Simulation summary

At the HSE06 level, Rb2NiCl5 (I4mm) shows a unit cell dimension a of 7.194 Å, a lattice constant c of 9.564 Å, a calculated density of 2.730 g/cc, a mean nearest-neighbor separation of 2.538 Å and a shortest interatomic contact of 2.210 Å.

At the PBEsol level, orthorhombic intermetallic Mn5Co (100) (Cmmm, orthorhombic) (d_slab = 3.5 Å) shows a near-Fermi-level density of states (DOS, window half-width ≈ 0.2 eV) of 1.137 states/eV per atom, a DOS spin polarization near E_F of 10.21 % and a maximum local spin moment of 3.671 μ_B.

According to HSE06, ZrCuSiAs-type LaZnAsO (P4/nmm) has a calculated largest spacing between adjacent energy levels near the Fermi level of 1.348 eV and a calculated electronic gap between occupied and empty levels of 1.348 eV. In experiments on LaZnAsO (P4/nmm), the band gap is 1.5 eV (tetragonal ZrCuSiAs-type, quoted from earlier work).

At the HSE06 level, a (001) slab of Pb8Te (lead telluride) (ca. 10 Å thick, outermost lead exchanged for strontium) (remark: doubtful: this k-mesh is coarse for a metal) shows an electron work function of 3.35 eV.

At the HSE06 level, a neutral Nb-on-I antisite (1-fold site) in NbOBrI2 (C2/m) (30-atom cell) (remark: doubtful) shows a calculated largest spacing between adjacent energy levels near the Fermi level of 0.978 eV.

According to PBEsol, the (10-11) surface plane of rhombohedral MgCoO3 (magnesium cobalt oxide) (R-3, rhombohedral) (d_slab = 8.1 Å) has a magnetization M of 0.39 μ_B/atom.

At the HSEsol level, triclinic Ta4WCrZr2C8 (P-1, triclinic) shows a near-Fermi-level density of states (DOS, window half-width ≈ 0.4 eV) of 0.241 states/eV per atom, a DOS spin polarization near E_F of -6.06 % and a maximum local spin moment of 2.578 μ_B.

According to PBEsol, a neutral H interstitial in Zn5S4Te (I-4) (30-atom cell) has a net spin magnetization integrated over the cell of 1 μ_B and a maximum local spin moment of 0.314 μ_B.